formula	space group	case	functional	remark	result	lab value
Y4P2S3	P-43m	-	PBE	-	electron band mass 0.19 mₑ	-
Sn4SiGe3	Cm	-	PBE	-	mixing enthalpy with respect to Imm2 SnGe and Imm2 SnSi 5.851 meV/atom	-
Cd2SeTe	P3m1	substitutional P on the Te site, sublattice concentration 1/9	PBE	-	unit-cell parameter a 4.490 Å; unit cell dimension c 7.422 Å; ⟨d_NN⟩ (dopant site, 4-fold coordination) 2.527 Å; lattice volume change on a per-atom basis -2.066 %	-
RbBiTe2	P63/mmc	neutral Rb interstitial, 32-atom cell	PBEsol	-	maximum atomic displacement in the host lattice 0.943 Å	-
Y3ScGaInN6	Cm	-	PBEsol	doubtful: the cell and its end members may not have kept one structure	mixing enthalpy with respect to Cm Y3Sc2InN6 and Cm Y3Ga2InN6 -4.003 meV/atom	-
Ge13Si3	Cm	-	LDA	-	theoretical gap between the highest occupied and lowest unoccupied levels 0.000 eV	-
Hg2Zn3S2Te3	Cm	neutral S vacancy defect (next to 1 Hg and 3 Zn), 30 atoms per supercell, pure elements as reference	LDA	doubtful: it includes the strain energy of another functional's geometry	energy of formation 2.09 eV	-
In2AlN2As	Pm	substitutional Se on the N site (site 1 of 4), doped with 12.5% selenium	PBEsol	-	unit-cell parameter a 6.368 Å; unit cell dimension b 3.731 Å; unit cell dimension c 9.196 Å; ⟨d_NN⟩ (dopant site, 4-fold coordination) 2.547 Å; lattice volume change on a per-atom basis 7.526 %	-
rocksalt PbSe	Fm-3m	(110) slab, 13.2-Å-thick slab	LDA	-	theoretical band gap 0.86 eV	bulk PbSe (rocksalt, Fm-3m): band gap = 0.26 eV (direct)
In3Ga3Se4Te2	Cm	ultrathin sheet, 2-layer slab	PET-OMat-S+D3(BJ) (machine-learned potential)	-	cleaving energy 0.31 J/m2	-
Ru2RhCo2	R3m	-	PET-OMat-S (machine-learned potential)	-	compression modulus 209 GPa	-
YScN2	C2/m	(010) slab, 5.0-Å-thick slab	PBE	-	conduction band minimum below the vacuum level 2.83 eV	-
delta-TiH2	Fm-3m	(111) slab, 12.8-Å-thick slab	optB88-vdW	-	specific surface energy 1.50 J/m2	-
HgTe	P3_221	(10-10) slab, 11.0-Å-thick slab	HSE06@PBE	-	theoretical band gap 1.43 eV	bulk HgTe (F-43m): band gap = 0 eV (a semimetal, at an unstated temperature)
RuPdSi4	R-3m	(11-20) slab, 8.1-Å-thick slab	PBE	-	WF 4.62 eV	-
TlGaAlP3	Imm2	(010) surface, 4.0 Å film	HSE06@PBE	-	theoretical band gap 2.08 eV	-
Hf3ZrSe8	P2/m	sheet, 2 layers	optB88-vdW	-	theoretical band gap 0.44 eV	-
AlTaCSi	R3m	(11-20) slab, 7.6-Å-thick slab	PBE	-	average DOS within approximately ±0.2 eV of the Fermi level 0.214 states/eV per atom	-
HfZr3Nb4N8	P-6m2	-	PBE	doubtful: it includes the strain energy of another functional's geometry	heat of formation -1.43 eV per atom	-
In2Al3AsSb4	Cm	neutral Sb-on-Al antisite defect (site 2 of 3), 30 atoms per supercell	PBE	-	mean radial displacement of the defect's first coordination shell (positive outward) 0.258 Å; maximum atomic displacement in the host lattice 0.275 Å	-
L10 CuPd	-	-	PBE	-	density ρ 10.32 g/cc; mean nearest-neighbour (NN) spacing 2.609 Å; average bond length from Pd to its 12 closest atoms 2.743 Å; average bond length from Cu to its 12 closest atoms 2.743 Å	-
PtPdGe2	Pmn2_1	(100) slab, 9.1-Å-thick slab	PW91	-	average DOS within approximately ±0.2 eV of the Fermi level 0.477 states/eV per atom	-
Pt2Al3	P-3m1	neutral Pt-on-Al antisite defect (11-fold site), 45-atom supercell at -0.8% equibiaxial strain parallel to (0001), Al-rich growth conditions	RPBE	doubtful: it includes the strain energy of another functional's geometry	energy of formation 3.99 eV	-
MgPbSSe	R3m	-	PBE	-	heat of formation -0.89 eV per atom	-